DFT results

non-SCC DFTB (tight binding) gives orthorhombic tridymite (silica) (C222₁) (ε_[100] = +1.6%, uniaxial) (remark: without LO-TO splitting) a highest optical phonon frequency at Γ of 1241 cm⁻¹. When unstrained SiO2 (rutile (stishovite), P42/mnm) is measured, the highest zone-centre phonon is 967 cm⁻¹ (Raman scattering).
HSE06@PBE gives wurtzite aluminum nitride (sheared by +1.12% between the [1-100] and [0001] axes) a calculated minimum direct band gap of 5.531 eV. Measurements on unstrained AlN (wurtzite, P63mc) find a band gap of 6.2 eV (300 K, direct).
r²SCAN gives tetragonal Fe₂OSe (I-4m2) (remark: not the ground state; doubtful: it includes the strain energy of another functional's geometry) a formation energy of -0.43 eV per atom.
HSE06@PBE predicts that trigonal Cd₂CaP₂ (P-3m1) (at 6 GPa) has a calculated minimum direct band gap of 1.963 eV. In the lab, Cd2CaP2 (P-3m1) at ambient pressure shows a band gap of 1.58 eV (powder, photoluminescence).